PET-OMAD-S (machine-learned potential) gives As2YZr in R-3m (keeping the YZrP2 lattice) a lowest optical phonon at the zone centre (negative if imaginary) of 171.8 cm⁻¹. As measured, unstrained Ta (Im-3m) has a plasma energy of 7.2 eV (295 K, Drude fit). LDA predicts that Ta in Im-3m (+2% uniaxial strain along [001], other dimensions held) has a density of states within about 0.2 eV of the Fermi level of 1.331 states/eV per atom, a mean Fermi velocity of 6.102 10⁵ m/s, an energy relative to the unstrained cell of 6.300 meV/atom, a uniaxial stress, positive in tension of 5.721 GPa, a Drude plasma energy (mean over directions) of 8.790 eV and a Drude plasma energy (in the basal plane) of 8.863 eV. OFR2 predicts that In3Li in I4/mmm has a density of states within about 0.2 eV of the Fermi level of 0.352 states/eV per atom and a mean Fermi velocity of 11.61 10⁵ m/s. HSE06 predicts that FrLi3S2 in P-3m1 ((10-10) in-plane biaxial strain of +2%) has a theoretical smallest direct gap of 3.654 eV. r2SCAN+rVV10 gives Br4CoF4Ni3 in Cm (remark: not the ground state) a volume of 18.1 Å³/atom. HSE06+D3 predicts that HI2La in R3m has a volume of 30.5 Å³/atom. Measurements on Ga2AlN3 (alloy, P63mc) find a band gap of 4.09 eV (film, photoluminescence peak). LDA predicts that Ga2AlN3 in I-4m2 (-2.25% biaxial strain in the (110) plane) has a theoretical smallest direct gap of 2.606 eV. PBEsol gives K2TiTeO6 in Fm-3m (on the lattice of K2HfTeO6) (remark: without LO-TO splitting) a highest zone-center phonon of 714 cm-1. vdW-DF2 predicts that MgPt6Ta in Cmmm has a theoretical band gap of 0.00 eV. LDA gives Rb2AcYTe2S2 in P2/m a theoretical band gap of 1.71 eV. r2SCAN+SOC gives GaHf2N in Cm a volume of 15.4 Å³/atom. r2SCAN+rVV10 gives MgRhSc in P-62m (remark: doubtful: it includes the strain energy of another functional's geometry) a formation energy of -0.60 eV/atom. PET-MAD-S 1.6 (machine-learned potential) predicts that MgPbSSe in P4/mmm (keeping the MgCdSSe lattice) has a lowest optical phonon at the zone centre (negative if imaginary) of 65.94 cm⁻¹. PBEsol predicts that NbTaZr in I4mm has a density of states within about 0.2 eV of the Fermi level of 1.403 states/eV per atom, a mean Fermi velocity of 3.492 10⁵ m/s, a shear modulus (Hill average) of 44.36 GPa, a Young's modulus (Hill average) of 120.5 GPa, an elastic constant C11 of 222.8 GPa and an elastic constant C12 of 106.5 GPa. PBEsol gives CuPdSb2 in P-3m1 a density of 8.751 g/cm³, a mean distance to the nearest neighbour of 2.673 Å, a lattice constant a of 4.162 Å, a lattice constant c of 5.230 Å and a mean distance from the Pd site to its 8 nearest neighbours of 2.702 Å. r2SCAN predicts that Hf2Nb2CN3 in Pmmm has a formation energy of -1.41 eV/atom.